Calculated properties

When AuIF6 (Fm-3m) is calculated with WC (remark: doubtful: it includes the strain energy of another functional's geometry), the energy relative to the Immm structure is 0.010 meV/atom.

We ran r2SCAN on TaTiW4 (C2/m) (+1.6% axial strain in the [010] direction) and found that its density of states within about 0.2 eV of the Fermi level is 0.685 states/eV per atom, its energy relative to the unstrained cell is 3.822 meV/atom and its uniaxial stress, positive in tension is 4.580 GPa.

We ran HSE06 on NiPtTe10 (C2/m) (biaxially strained by +2% in the (001) plane) and found that its density of states within about 0.4 eV of the Fermi level is 0.318 states/eV per atom.

We ran BEEF-vdW on C13H11Br2N2Sb (Cm) and found that its volume is 13.7 Å³ per atom. Experimentally, C13H11Br2N2Sb (Cm) has a volume of 12.23 Å³/atom (120 K, diffraction).

We ran MS2 on Zr4FeCo (I422) and found that its energy of formation is -0.19 eV per atom.

We ran r2SCAN on Ca4Ir4Ga2SiGe (I4mm) and found that its lattice constant a is 5.970 Å, its lattice constant c is 13.80 Å, its density is 7.894 g/cm³ and its mean distance to the nearest neighbour is 2.644 Å.

When SiCl3 (R-3) (applied [1-100]–[11-20] shear of +1.5%) is calculated with HSE06+D3 (remark: doubtful), the hole mass (harmonic mean over directions) is 2.430 m_e.

When Cs3In3As2 (R-3m) is calculated with PBEsol, the volume is 33.4 Å³ per atom.

When ScIrCoSn (F-43m) is calculated with PBEsol, the volume is 15.6 Å³ per atom.

We ran HSE06 on LuLiSn2 (P4/nmm) (with the lattice vectors of LuZnSn2) and found that its bulk modulus is 55 GPa.

When Hf4B3C (Pm-3m) is calculated with r²SCAN-L, the energy of formation is -0.60 eV per atom.

We ran PET-MAD-S 1.6 (machine-learned potential) on MoTi3S6Se2 (C2/m) and found that its bulk modulus is 50 GPa.